Calculated properties

PET-OMat-S (machine-learned potential) gives cubic silicon diselenide (SiSe2) in #205 (remark: doubtful: it includes the strain energy of another functional's geometry) an E_form of 0.03 eV per atom. Experiment gives SiSe2 (phase not stated) a formation enthalpy of -177.6 kJ/mol, or -0.6136 eV/atom (single crystal, 298.15 K, fluorine combustion calorimetry).
GGA-PBE gives orthorhombic HfS4Sn in #65 an E_form of -0.83 eV per atom.
DFT-LDA predicts that tetragonal ordered Cd0.2Zn0.8S in #119 has an E_form of -0.88 eV per atom.
r2SCAN meta-GGA gives tetragonal AsIn3P2 in #119 an E_form of -0.37 eV per atom.
GGA-PBE predicts that zinc-blende cadmium sulfide in #216 has an E_form of -0.63 eV per atom. Experiment gives CdS (F-43m) a formation enthalpy of -147.6 kJ/mol (powder, 298 K, oxide melt drop solution calorimetry).
SCAN gives monoclinic Ge3O8Zr in #13 (P2/c order with 25% unlike pairs) (remark: doubtful: it includes the strain energy of another functional's geometry) an E_form of -2.22 eV per atom.
GGA-PBE predicts that tetragonal ClPSr in #107 (remark: doubtful: it includes the strain energy of another functional's geometry) has an E_form of -0.89 eV per atom.
revTPSS predicts that 21R-silicon carbide (remark: doubtful: it includes the strain energy of another functional's geometry) has an E_form of -0.37 eV per atom. Experiment gives SiC (cubic, F-43m) a formation enthalpy of -66.9 kJ/mol (298 K).